- griceite (LiF): GW (G0W0@PBE) calculated minimum direct energy gap 13.85 eV; vs observed: band gap = 13.7 eV (rock salt, mostly low-temperature values)
- ordered GaTe0.25Se0.75 [P3m1], +2.4% uniaxial strain along [11-20]: PBE+D3(BJ) effective mass of electrons 0.07 m₀
- Y2CoNi11P7 [Pm]: GGA-PBE cell volume per atom 12.3 Å3/atom
- TlBPAs [R3m], -2% biaxial strain in the (11-20) plane: PET-OMAD-S (machine-learned potential) cell volume per atom 19.3 Å3/atom
- Mn2ReCSn [P4/mmm], -0.5% biaxial strain in the (001) plane: PW91 magnetic moment per atom 0.56 μB/atom
- PbSi2N4 [P21/m]: GFN1-xTB (tight binding) bulk modulus B0 104 GPa
- TaV3Si3Ge [Pm]: rSCAN (remark: doubtful: the cells may differ in a second way, such as a distortion that only some of them made, so their differences needn't come from the stated change) D(E) averaged from about 0.2 eV below to about 0.2 eV above EF 0.509 states/eV per atom
- ZnS [P63/mmc]: r2SCAN+D3(BJ) cell volume per atom 16.1 Å3/atom; vs observed: ZnS (10-layer polytype, P63mc): volume = 19.76 Å³/atom (diffraction)
- GeTe2 [P42/nmc]: PBE+D3(BJ) density ρ 5.931 g/cm³, mean nearest-neighbour distance 2.663 angstrom, a-axis length 4.125 angstrom, lattice constant c 10.79 angstrom, avg. NN distance at the Te site (2 neighbors) 2.663 angstrom
- Ta2NbPN2 [Pm]: MACE-MPA-0 (machine-learned potential) ΔHf -0.76 eV/atom
- Ti2CTe2 [I4/mmm]: GGA-PBE (remark: doubtful: it includes the strain energy of another functional's geometry) ΔHf -0.47 eV/atom
- Ti3Ta2Co4Cu [P4mm]: RPBE (remark: doubtful: it includes the strain energy of another functional's geometry) ΔHf -0.17 eV/atom